{"compound": "hafnium tetrafluoride (HfF4)", "space_group": "P21/c", "method": "DFT (r2SCAN)", "volume [Å³ per atom]": 11.8, "expt.": "HfF4 (C2/c): volume 11.89 Å³/atom (diffraction)"}
{"compound": "Li3Ag2Ge3", "space_group": "Pn-3m", "method": "DFT (r2SCAN)", "volume [Å³ per atom]": 16.2, "expt.": "Li3Ag2Ge3 (P42/nnm): volume 14.78 Å³/atom (diffraction)"}
{"compound": "La5IrSb2", "space_group": "Pnma", "method": "r2SCAN+rVV10", "volume [Å³ per atom]": 31.0}
{"compound": "Bi2CuMnO6", "space_group": "C2/m", "method": "r2SCAN+U", "volume [Å³ per atom]": 12.1}